Simulation summary

formula  symmetry  system  functional  remark  volume [Å³ per atom]  lab value
InBSb2  P3m1  -  MACE-MPA-0 (machine-learned potential)  -  26.3  -
ScGa3Al4N8  Pm  -  PBEsol  -  11.2  -
δ-titanium nitride  -  -  PBE+D3(BJ)-ATM  -  9.4  volume 9.49 Å³/atom (diffraction)
layered lithium nickel oxide  R-3m  under biaxial strain of +1.6% in the (0001) plane  PET-OMat-S (machine-learned potential)  -  8.9  -
C1 Mo1 Si1  I4mm  under biaxial strain of +1.6% in the (001) plane  r²SCAN  -  12.9  -
SnGeS2  R-3m  -  PBE  -  22.5  -
Mg2 O3 Zn1  C2/m  under biaxial strain of -1% in the (001) plane  PBEsol  -  9.4  -
B-Nb2O5  C2/c  -  PBEsol  -  12.0  volume 11.91 Å³/atom (diffraction)
Ag1 Lu2 Tl1  Fm-3m  -  rev-vdW-DF2  -  23.9  -
PtGe  F-43m  -  revTPSS  -  21.5  PtGe (Pnma): volume 16.14 Å³/atom (diffraction)
ordered Si0.75Ge0.25  P3m1  external pressure of 1.5 GPa  GFN1-xTB (tight binding)  -  22.2  -
InGa3As4  P3m1  -  PET-OMAD-S (machine-learned potential)  -  24.1  -
Br1 Cl2 Na3  P-6m2  under biaxial strain of -3% in the (0001) plane  SevenNet-0 (machine-learned potential)  -  23.6  -
AlPO4  I-4  -  PET-OMat-S (machine-learned potential)  -  16.1  volume 12.94 Å³/atom (diffraction)
Hf2 P1  P-62m  under biaxial strain of +1.5% in the (0001) plane  r²SCAN  -  18.0  -
HfCo2Cu  P3m1  -  PBEsol  -  13.4  -
ordered Ta0.2Nb0.8N  P-6m2  -  PET-OMAD-S (machine-learned potential)  -  10.7  -
Cr3 Ga1 P1  Pm-3m  -  SCAN  doubtful  16.3  -
Ga1 In1 N1 Sb1  R3m  -  rev-vdW-DF2  -  20.2  -
LiSbTe2  R-3m  -  PBEsol  -  27.4  -
bcc titanium  -  external pressure of 6 GPa  EAM (force field)  -  16.2  Ti (Im-3m) at ambient pressure: volume 17.68 Å³/atom (298 K, diffraction)
ordered Ga0.75Al0.25P  Cm  under biaxial strain of -1.5% in the (001) plane  MACE-MPA-0 (machine-learned potential)  -  20.6  -
ordered MgS0.5Te0.5  R3m  -  PBE+D3  -  27.4  -
ordered AlP0.5As0.5  R3m  -  GFN1-xTB (tight binding)  -  21.5  -
ordered ZrSi0.5Ge0.5  Pmn21  under biaxial strain of -3% in the (001) plane  LDA  -  16.6  -
Ga3 Lu1  Pm-3m  +4.5% axial strain in the [111] direction  BLYP  -  20.6  unstrained Ga3 Lu1 (Pm-3m): volume 18.11 Å³/atom (diffraction)
KTaO3  Pm-3m  -  PBEsol  -  12.7  volume 12.69 Å³/atom (298 K, diffraction)
Ba1 O6 Sr1 Zr2  Pmm2  +2.4% axial strain in the [001] direction  MACE-MPA-0 (machine-learned potential)  -  15.3  -
As1 Fe1 Mn1  P-62m  -  PBEsol  -  12.5  volume 13.38 Å³/atom (diffraction)
Mg14ZnGa  Amm2  -  PET-OMat-S (machine-learned potential)  -  21.7  -
Cu2AlGaO4  Imm2  +0.5% biaxial strain in the (001) plane  PET-OMat-S (machine-learned potential)  -  10.9  -
ordered Sn0.25Si0.25Ge0.5  R3m  -  MS2  -  24.8  -